Calculated properties

[r²SCAN+U+rVV10] triclinic Ni3Fe2(SeO3)6·2H2O in P-1: calculated bandgap = 2.3 eV
[DD-r²SCANH with spin-orbit coupling] tetragonal NaCd2InTe4 in I-42m: calculated bandgap = 1.9 eV
[r²SCAN+rVV10] orthorhombic RbSrI3 in Cmcm: calculated bandgap = 4.2 eV
[r²SCAN] monoclinic Ca3V2O8 in C2/m: calculated bandgap = 3.9 eV; vs expt.: Ca3V2O8 (R3c): optical gap 3.55 eV (powder, UV-vis diffuse reflectance onset)
[r²SCAN+U+rVV10] orthorhombic Rb3CoI5 in Pnma: calculated bandgap = 2.4 eV
[HSE06] orthorhombic Li3AgCl4 in Pmn21: calculated bandgap = 5.2 eV
[r²SCAN] hexagonal Fe3GaSn2 in P6/mmm: calculated bandgap = 0.0 eV
[HSE06] trigonal Mg3P2 in P-3m1: calculated bandgap = 1.9 eV; vs expt.: Mg3P2 (Ia-3): band gap 1.6 eV (approximate value)
[HSE06] Al5As2PSe3 in Pmm2: calculated bandgap = 1.9 eV
[HSE06] tetragonal K2AlH5 in P4/mmm: calculated bandgap = 3.3 eV
[HSE06] ScV2O6 in Cm: calculated bandgap = 2.1 eV
[HSE06] K2PtCl6-type Rb2TeCl6: calculated bandgap = 3.2 eV; vs expt.: optical gap 2.38 eV (300 K, diffuse reflectance)
[HSE06] monoclinic Ba2Bi2O2Te3 in C2/m: calculated bandgap = 1.7 eV
[r²SCAN] orthorhombic Zr3Fe4Ge4 in Immm: calculated bandgap = 0.0 eV
[HSE06] MgIn2SnN4 in I-42m: calculated bandgap = 1.3 eV
[r²SCAN] β-ZrSi in Cmcm: calculated bandgap = 0.0 eV; vs expt.: ZrSi (B27, Pnma): band gap 0 eV (metallic, no gap)
[r²SCAN] orthorhombic Fe7Ge4 in Cmcm: calculated bandgap = 0.0 eV
[HSE06] tetragonal Ga2PbTe in I-42d: calculated bandgap = 0.0 eV
[HSE06] monoclinic SrSn3S4 in Pm: calculated bandgap = 1.2 eV
[HSE06] trigonal ZnRe2O8 in P-3m1: calculated bandgap = 5.5 eV
[r²SCANh] orthorhombic Ba2Sc2O5 in Ima2: calculated bandgap = 4.0 eV
[r²SCAN] triclinic K2NaAlO3 in P-1: calculated bandgap = 3.9 eV
[r²SCAN+rVV10] CoH6C4O6 in P21/c: calculated bandgap = 1.7 eV
[HSE06] cubic double perovskite Sr2AlNbO6: calculated bandgap = 4.5 eV
[HSE06] orthorhombic Cu4Te3S in Pmn21: calculated bandgap = 0.0 eV
[GW (G0W0@r²SCAN)] orthorhombic Li2S2O7 in Pnma: calculated bandgap = 10.0 eV
[r²SCAN] tetragonal Cu6NbO8 in I422: calculated bandgap = 0.0 eV
[r²SCAN] monoclinic K2WO4 in C2/m: calculated bandgap = 5.2 eV
[HSE06] monoclinic BaMg2Al2N4 in Cm: calculated bandgap = 3.3 eV
[r²SCAN] orthorhombic MnFe2Ga3 in Cmmm: calculated bandgap = 0.0 eV
[GW (G0W0@r²SCAN)] monoclinic Tl2S3 in Cc: calculated bandgap = 2.0 eV
[G0W0 with spin-orbit coupling] orthorhombic Ca3AsN: calculated bandgap = 2.1 eV